DFT results

TPSS gives PbGe<sub>3</sub>Se<sub>4</sub> (space group Cm, No. 8) (+2% (010) biaxial strain) (remark: doubtful: so small a gap may close between the k-points) a theoretical band gap of 0.02 eV. PBEsol gives In<sub>3</sub>Sn<sub>2</sub> (space group Fmmm, No. 69) (+1.6% (001) biaxial strain) a theoretical band gap of 0.00 eV. RPBE gives MgBi (space group P-6m2) (+2% biaxial strain in the (0001) plane, other dimensions held) a theoretical band gap of 0.00 eV. HSE06 gives ordered Ge<sub>0.25</sub>Si<sub>0.75</sub> (space group P-6m2, No. 187) (+0.75% (11-20) biaxial strain) a theoretical band gap of 0.89 eV. WC predicts that ordered Si<sub>0.375</sub>Ge<sub>0.625</sub> (space group Pmm2, No. 25) (+1.5% (100) biaxial strain) has a theoretical band gap of 0.00 eV. PBEsol predicts that HfNb2CrC4 (space group R3m) has a theoretical band gap of 0.00 eV. HSE06@PBE predicts that potassium germanium triiodide (KGeI<sub>3</sub>) (space group R3m, No. 160) (at the lattice parameters of TlGeI<sub>3</sub>) has a theoretical band gap of 1.39 eV. HSE06@PBE predicts that ordered Ga<sub>0.5</sub>Al<sub>0.5</sub>Sb (space group P3m1, No. 156) has a theoretical band gap of 0.83 eV. r2SCAN+rVV10 predicts that InNbCSn (space group P3m1, No. 156) (external pressure of 0.5 GPa) has a theoretical band gap of 0.00 eV. LDA (VWN) gives wurtzite cadmium monosulfide (-1% (0001) biaxial strain) a theoretical band gap of 0.92 eV. Experiment gives unstrained CdS (P63mc) a band gap of 2.5 eV. PBE gives c-boron nitride a theoretical band gap of 4.46 eV. In the lab, it shows a band gap of 6.0 eV (cubic (zincblende), indirect). PBEsol predicts that Cu<sub>2</sub>InAlSe<sub>4</sub> (space group I-4, No. 82) has a theoretical band gap of 0.27 eV.